rock-salt LaAs (space group Fm-3m), -1.5% biaxial strain in the (110) plane by PET-MAD-S 1.6 (machine-learned potential) → volume 28.5 Å³/atom; vs lab value: unstrained LaAs (Fm-3m): volume 29.09 Å³/atom (diffraction)
HfZrTiS6 (space group R3) by PBE+D3(BJ) → calculated minimum direct energy gap 0.900 eV
HfNb3N4 (space group Imm2), +1% biaxial strain in the (100) plane by GGA-PBEsol → average DOS within approximately ±0.2 eV of the Fermi level 0.341 states/eV per atom, energy difference ΔE with respect to the unstrained lattice 4.262 meV atom⁻¹, mean in-plane stress σ∥ (positive = tensile) 6.480 GPa
B4P3N (space group P-43m) by SevenNet-l3i5 (machine-learned potential) → volume 10.2 Å³/atom
cubic perovskite CsCdF3, -1% biaxial strain in the (001) plane by r²SCAN (remark: doubtful) → harmonic average of the effective mass of holes over crystal directions 1.044 m_0
HfTiS4 (space group P-4m2) by GGA-PBEsol (remark: doubtful: the gap is so narrow that the bands may be inverted) → effective mass of electrons 0.10 m_0
SiGe (space group Pmma) by GFN1-xTB (tight binding) (remark: without LO-TO splitting) → highest-frequency Γ mode without LO–TO splitting 433 1/cm; vs lab value: Si0.5Ge0.5 (diamond-type random alloy, Fd-3m): highest zone-centre phonon 490 cm⁻¹ (film, 300 K, Raman scattering)
Ga2PAs (space group P3m1) by PET-OMat-S+D3(BJ) (machine-learned potential) (remark: without LO-TO splitting) → highest-frequency Γ mode without LO–TO splitting 347 1/cm
In5GaP6 (space group Pm) by GGA-PBE (remark: doubtful: it includes the strain energy of another functional's geometry) → E_f -0.25 eV per atom
PtAu (space group P-6m2), +1.5% biaxial strain in the (0001) plane by r²SCAN → calculated electronic band gap 0.00 eV; vs lab value: unstrained Au0.5Pt0.5 (alloy): band gap 0 eV (metallic, no gap)
CoNi3Si4 (space group R3), +1% uniaxial strain along [0001] by GGA-PBEsol → calculated electronic band gap 0.00 eV
Ga2AlP3 (space group P3m1), +2.4% biaxial strain in the (0001) plane, other dimensions held by GGA-PBEsol → calculated minimum direct energy gap 1.258 eV
Pb2HfSnO6 (space group P4/mmm) by GGA-PBEsol (remark: doubtful) → harmonic average of the effective mass of holes over crystal directions 1.732 m_0
Pb4SnTe5 (space group C2/m), +1% biaxial strain in the (100) plane by GGA-PBEsol → cell length a 14.92 Å, b-axis length 4.578 Å, c 11.22 Å, ρ 7.902 g cm⁻³, average nearest-neighbor distance 3.194 Å, minimum distance from Sn to its nearest neighbors 3.165 Å
GeTe, atomically thin sheet, -1% biaxial strain in its plane by HSE06@PBE → calculated minimum direct energy gap 1.138 eV
HfZrO3Se (space group Pmm2) by GGA-PBEsol → effective mass of electrons 0.46 m_0
MgZn2SeTe2 (space group P3m1) by revPBE+D3 → Debye temperature derived from elastic moduli 194.0 K
Ni3Zn3Pb2 (space group Pmm2) by LDA → average DOS within approximately ±0.2 eV of the Fermi level 0.572 states/eV per atom
Ti3PtSi4 (space group Pm), +3% biaxial strain in the (001) plane by GGA-PBEsol → out-of-plane strain normal to (001) -4.076 %
CdHgSSe (space group P3m1) by PET-MAD-S 1.6+D3(BJ) (machine-learned potential) → volume 27.0 Å³/atom
Mo2SeTe3 (space group P3m1), +0.8% uniaxial strain along [0001] by rev-vdW-DF2 → calculated electronic band gap 0.61 eV
Rb4CuAsBr3 (space group P-6m2) by RPBE → average DOS within approximately ±0.2 eV of the Fermi level 0.287 states/eV per atom
Hf3NbN4 (space group C2/c) by r²SCAN (remark: doubtful: it includes the strain energy of another functional's geometry) → E_f -1.79 eV per atom
Cs2AlGaS4 (space group C2), +1.2% biaxial strain in the (001) plane by r²SCAN → cell length a 7.610 Å, b-axis length 12.52 Å, c 5.830 Å, ρ 3.185 g cm⁻³, average nearest-neighbor distance 2.623 Å, minimum distance from Al to its nearest neighbors 2.258 Å